DFT results

According to DFT (PBEsol), PbHg$_{2}$MgS$_{4}$ [I$\bar{4}$] has a hole mass (harmonic mean over directions) of 1.096 m_e, a shear modulus (Hill average) of 5.25 GPa, a Young's modulus (Hill average) of 15.24 GPa, an elastic constant C11 of 60.98 GPa, an elastic constant C12 of 47.23 GPa and an elastic constant C13 of 48.57 GPa.

At the PET-MAD-S 1.6 (machine-learned potential) level, CsRbMg$_{2}$P$_{2}$ [P4mm] shows a volume of 28 Å³/atom.

Experiment gives GeSe (Pnma) at ambient pressure a band gap of 1.0 eV (single crystal, optical absorption). According to HSE06 hybrid DFT, GeSe [I4/mmm] (at 2 GPa) has a computed band gap of 0.0 eV.

According to HSE06 hybrid DFT, BaIn2Te4 [Cccm] has a volume of 39 Å³/atom.